Calculated properties

tetragonal (P42/nmc) ZrO2 with Sr on 3.12% of the cation sites and compensating vacancies on 1.56% of the O sites, clamped to the polar phase's (111) plane at -2% biaxial strain, in its own lowest orientation, one quasi-random Zr31SrO63 cell
functional: DFT-PBEsol
remark: not checked against measurements; the tetragonal cell has distorted in this method
shortest edge of the pseudocubic cell: 5.086 Å
middle edge of the pseudocubic cell: 5.092 Å
longest edge of the pseudocubic cell: 5.203 Å

4H-SiC (space group P63mc), Al on Si's site, 4H polytype, hexagonal (h) Si site, charge -1, no free-carrier scattering, 1e20 defects/cm³, 300 K, relaxation-time approximation
functional: PBEsol (partly with r2SCAN force constants) + T-matrix and Boltzmann transport
remark: the same calculation in r2SCAN missed its lab check on dopants that give free carriers; the defect's scattering is probably a little low
phonon frequency (below which 50% of the heat is carried): 4.3 THz
phonon mean free path (below which 50% of the heat is carried): 1000 nm

amorphous Ga-Zn oxide (Ga:Zn = 1:2), O atom (neighbours Ga at 1.86 Å (which has 3 O), Zn at 1.98 Å (4 O), Zn at 2.08 Å (4 O), Zn at 2.17 Å (4 O); 3.55 Å from the defect) at an O vacancy holding one H (charge 0; as H on metal; the missing O was bonded to 4 Zn; nearest metals Zn at 1.7 Å, Zn at 2.0 Å, Zn at 2.3 Å, Zn at 2.7 Å and Zn at 3.2 Å)
functional: DFT-r2SCAN
remark: a learned potential made the glass; it may ionize in a larger cell; this form is never the stable one in HSE06
net s spin on the atom (in its PAW sphere): 0.006 electrons
net p spin on the atom (in its PAW sphere): 0.059 electrons

amorphous InGaZnO4 quenched at 270 K/ps, O atom (bonded to 1 In, 1 Ga and 2 Zn; 3.63 Å from the defect) at an O vacancy (charge 0; the missing O was bonded to 2 In and 1 Ga; nearest metals Ga at 1.1 Å, In at 2.0 Å, In at 3.0 Å, Zn at 3.2 Å and In at 3.6 Å)
functional: LAK on r2SCAN geometries
remark: such values missed their lab check; a learned potential made the glass; includes a lasting rearrangement of the glass; the sign means little, as η is near 1
quadrupole coupling C_Q of ¹⁷O: 2.69 MHz

an isolated pair of neutral K and Ta atoms, lowest electronic state found, spin-unrestricted
functional: scalar-relativistic r2SCAN
net number of unpaired spins (1.3 Å apart): 4
net number of unpaired spins (1.4 Å apart): 4
net number of unpaired spins (1.5 Å apart): 4
net number of unpaired spins (1.6 Å apart): 4
net number of unpaired spins (1.8 Å apart): 4
net number of unpaired spins (2 Å apart): 4

the gas-phase dissociation P(SiH3)3⁻ → P(SiH3)2⁻ + SiH3
functional: ωB97M-V//ωB97X-D3(BJ)
remark: not checked against measurements; the ion is at best metastable
dissociation energy at 0 K: 0.72 eV

B substituting for Si at the Σ9 (221)[1-10] symmetric tilt grain boundary in fluorite CoSi2, one solute atom per 1.27 nm²
functional: RPBE
remark: not checked against measurements
segregation energy from a substitutional site in bulk CoSi2 (negative if bound) (most stable site): -1.03 eV

Si(100)-(2×1):H with one H per dimer atom, reaction Si-H* + RuCp2 → Si-Ru(C5H5)* + CpH (RuCp2 = bis(cyclopentadienyl)ruthenium), 1.18 nm² cell
functional: r2SCAN+rVV10
length of the new Ru-Si bond in the product: 2.41 Å

hydrolytic Si–N scission by liquid H2O in a Si(NH2)(OH)2-N(SiH3)2 cluster representing silicon nitride, 3 further explicit waters, in pure water, associative path
functional: LC-ωPBE-D3(BJ)/SMD//B3LYP-D4
remark: this method missed its lab check; in ωB97M-V/SMD it lies below a neighboring minimum, so is no barrier from that side
Gibbs energy of the second transition state relative to the separated reactants (H transfer, 25 °C): 52.5 kJ/mol
Gibbs energy of the third transition state relative to the separated reactants (Si-N breaks and H transfer, 25 °C): 51.4 kJ/mol

C2H2 on Hf/N-terminated HfN(100)
functional: optB88-vdW//rev-vdW-DF2
remark: the same calculation in rev-vdW-DF2 missed its lab check; the program warned about an electronic state
adsorption energy (negative if bound): -1.96 eV
formation energy (against CH4(g) and H2(g)): 2.47 eV

gas-phase dissociation Ru(CO)4(PMe3)⁻ → Ru(CO)4⁻ + PMe3
functional: ωB97M-V//ωB97X-D3(BJ)
remark: not checked against measurements; the ion is at best metastable; a dipole-bound anion wouldn't show in this basis
dissociation energy at 0 K: 0.11 eV

the reaction Ru(C2H4)Cl3* → RuCl3* + C2H4* on Al-terminated RuAl(100)
functional: optB88-vdW//rev-vdW-DF2
remark: the same calculation in rev-vdW-DF2 missed its lab check; the program warned about an electronic state
activation barrier from the adsorbed reactant: 1.37 eV

Si-N bond breaking by HF2⁻ (aqueous, SiO_xN_y cluster model Si(OSiH3)2(NH2)-NHSiH3), 3 further explicit waters, etchant at 1 mol/L, associative path
functional: ωB97M-V/SMD//B3LYP-D4
remark: this method missed its lab check
electronic energy of the third intermediate relative to the separated reactants (adduct): -88.4 kJ/mol
electronic energy of the fourth transition state relative to the separated reactants (H transfer): -68.8 kJ/mol
electronic energy of the fourth intermediate relative to the separated reactants (adduct): -78.5 kJ/mol
electronic energy of the fifth transition state relative to the separated reactants (Si-N breaks): -71.9 kJ/mol
electronic energy of the product complex relative to the separated reactants: -131.3 kJ/mol

amorphous 2:2:1 indium-gallium-zinc oxide, In atom (bonded to 5 O at 2.05 to 2.27 Å), defect-free, quenched sample 6
functional: LAK on r2SCAN geometries
remark: such values missed their lab check, which had only other elements; a learned potential made the glass; the sign means little, as η is near 1
quadrupole coupling C_Q of ¹¹⁵In: -156 MHz

Ir single atom on free-standing 1L h-BN with a four-atom vacancy cluster (one N plus three neighbours) terminated by 6 H, one per rim atom
functional: HSE06+rVV10 on r2SCAN+rVV10 geometries
remark: the same calculation in r2SCAN+rVV10 missed its lab check; a lower state that displaces an atom of the sheet isn't counted
binding energy (at its deepest site, against the free atom, positive if bound): 1.15 eV
energy relative to an adatom on the pristine sheet (at its deepest site): -0.25 eV

GaAs (F-43m) with N on 3.12% of the As sites (6.9×10²⁰ cm⁻³), periodic array of neutral dopants, at the undoped r2SCAN lattice, site symmetry -43m
functional: DFT-r2SCAN
remark: not checked against measurements
mean nearest-neighbor distance of N: 2.085 Å
displacement of N from the lattice site: 0.00 Å
mean nearest-neighbor distance of the replaced atom in the undoped host: 2.454 Å

NiSc (space group #221)
functional: DFT-PBEsol
lattice constant a: 3.1222 Å
measured: a = 3.171 Å (polycrystal, X-ray diffraction)

gas-phase dissociative ionization e⁻ + nPrOH → C2H5⁺ + CH2OH + 2 e⁻, parent molecule: 1-propanol
functional: B2GP-PLYP-D3(BJ)//ωB97X-D3(BJ)
remark: this method's mean absolute error is over its lab check's limit
thermochemical threshold energy at 0 K: 11.61 eV

Te-doped rutile TiO2 (2 Te replacing Ti in 8 formula units), one quasi-random cell, stress-free, space group Cm, the ideal rutile cell's axes a ≤ b, single domain at 0 K and fixed strain
functional: DFT (LDA)
remark: the same calculation in r2SCAN+rVV10 missed its lab check; the cell is polar, so this may be a frozen ferroelectric's response; undoped rutile TiO2 comes out much too soft
mean static permittivity: 162
static permittivity along a: 153
static permittivity along b: 153
static permittivity along c: 180

gas-phase reaction TaCl4(NEtMe) → TaCl4(NHMe) + C2H4
functional: r2SCAN-D4//PBE0-D3(BJ)
remark: not checked against measurements
reaction enthalpy at 298 K: 88.7 kJ/mol

polar orthorhombic Hf0.5Zr0.5O2 with Ce substituting for 6.25% of the cations, (001) film at -3% biaxial strain, one quasi-random Hf15Zr15Ce2O64 cell, uniform polarization reversal with oxygen crossing the cation planes, through Pbcm
functional: DFT-PBEsol
remark: not checked against measurements
switching barrier: 107.3 meV per formula unit
energy of the reversed state relative to the start, with the dopants left in place: -0.4 meV per formula unit
spontaneous polarization (half the charge switched along c): 67.6 μC/cm²

amorphous 2:1:1 indium-gallium-zinc oxide, metal with a share of the trapped electrons at an O vacancy holding one H (charge -1; with two electrons trapped on metals)
functional: r2SCAN ΔSCF
remark: not checked against measurements; a learned potential made the glass; some sites may ionize in a larger cell; some sites aren't minima in HSE06; some sites include a lasting rearrangement of the glass; most sites are probably less stable than at charge +1
scatter (1σ) of the core-level Ga 2p binding-energy shift (over 7 sites where that is Ga): 0.36 eV

amorphous In-Ga-O with In:Ga = 1:2, O atom (neighbours Ga at 1.83 Å (which has 4 O), In at 2.09 Å (5 O), In at 2.23 Å (6 O); 2.51 Å from the defect) at an O vacancy holding two H (charge +1; as H2; the missing O was bonded to 4 Ga; nearest metals Ga at 1.9 Å, Ga at 2.2 Å, Ga at 2.3 Å, Ga at 2.3 Å and Ga at 3.3 Å)
functional: HSE06 on r2SCAN geometries
remark: not checked against measurements; a learned potential made the glass; this form is never the stable one in HSE06
isotropic ¹⁷O hyperfine coupling: -56.1 MHz
principal ¹⁷O hyperfine value (smallest in size): -48.0 MHz
principal ¹⁷O hyperfine value (middle in size): -48.2 MHz
principal ¹⁷O hyperfine value (largest in size): -72.0 MHz

clean Mo(110) vs. a-Si3N4, σ(NH2) = 4.3 nm⁻², σ(NH) = 4.3 nm⁻², initial uptake of MoCl5 after the inhibitor butanal (100 Pa; a layer with a one-molecule gap in each cell wherever it stays), precursor at 10 Pa
functional: transition-state theory on r2SCAN+rVV10 (no better than guessing on published processes)
remark: this method missed its lab check on sticking probabilities; first steps on ideal surfaces, not a film's selectivity; one patch of a glass that a learned potential made; the limits are for a further step that takes 1 s or no time; the slab has a lower form; this approach missed its lab check on selectivity; uptake on Mo(110) is rough; uptake on Si3N4 may be too high
lower limit of log10 of the uptake rate on Mo(110) over that on Si3N4 (550 °C): -0.9
upper limit of log10 of the uptake rate on Mo(110) over that on Si3N4 (550 °C): 0.5